First-principles data

Task: estimate the HSE result for Al8Sb2Te9 in P21.
Answer: calculated least direct gap 1.98 eV and calculated band gap with spin-orbit coupling 1.65 eV

Task: estimate the HSE result for Hf2Ga2NaN5 in P6_3mc.
Answer: calculated least direct gap 2.92 eV

Task: estimate the HSE result for Al3ZnGeN5 in P1.
Answer: calculated least direct gap 4.25 eV

Task: estimate the HSE result for copper indium telluride in Pmc2_1.
Answer: calculated least direct gap 0.91 eV and calculated band gap with spin-orbit coupling 0.66 eV
In the lab, CuInTe2 (I-42d) shows a band gap of 0.96 eV. In the lab, CuInTe2 (chalcopyrite, I-42d) shows a band gap of 0.98 eV.

Task: estimate the HSE result for BiIrSe in P213.
Answer: calculated least direct gap 1.62 eV

Task: estimate the HSEsol result for Ga2S3 in P-4m2.
Answer: calculated least direct gap 3.37 eV, density 2.67 g/cm³ and energy above competing phases 16 meV/atom
In experiments on Ga2S3 (Cc), the band gap is 3.2 eV. In experiments on Ga2S3 (β), the density is 3.63 g/cm³ (300 K).

Q: What does HSE give for KSr4P2I3 in R-3m?
A: The calculated least direct gap is 2.56 eV.

Task: estimate the HSE result for K3CaHP2O8 in C2/m.
Answer: calculated least direct gap 6.91 eV

Task: estimate the HSE result for MgBiSrSbO6 in R3.
Answer: calculated least direct gap 4.41 eV

Q: What does HSE give for SnSe5 in C2/m?
A: The calculated least direct gap is 1.30 eV and the calculated band gap with spin-orbit coupling is 0.77 eV.

Q: What does vdW-DF-cx give for Sb(SeO3)F3 in C2/m?
A: The calculated least direct gap is 2.74 eV.

Task: estimate the HSE result for barium tetragermanate in C2.
Answer: calculated least direct gap 4.87 eV and calculated band gap with spin-orbit coupling 4.87 eV

Task: estimate the r2SCANh result for Os3Ca2O8 in Cm.
Answer: calculated least direct gap 1.32 eV and density 8.03 g/cm³

Task: estimate the HSE result for NaGeSiN3 in Cc.
Answer: calculated least direct gap 3.58 eV

Q: What does HSE06+D3 give for chalcopyrite GaInP2?
A: The calculated least direct gap is 2.22 eV, the calculated band gap with spin-orbit coupling is 2.19 eV, the density is 4.64 g/cm³ and the energy above competing phases is 10 meV/atom.
As measured, Ga0.5In0.5P (alloy, F-43m) has a band gap of 1.9 eV (298 K, direct, random alloy (disordered Ga/In)). As measured, GaInP2 (alloy, F-43m) has a band gap of 1.9 eV (295 K).

Q: What does HSE give for calcite-type gallium borate?
A: The calculated least direct gap is 6.24 eV, the calculated band gap with spin-orbit coupling is 6.24 eV, the density is 4.98 g/cm³ and the energy above competing phases is -8 meV/atom.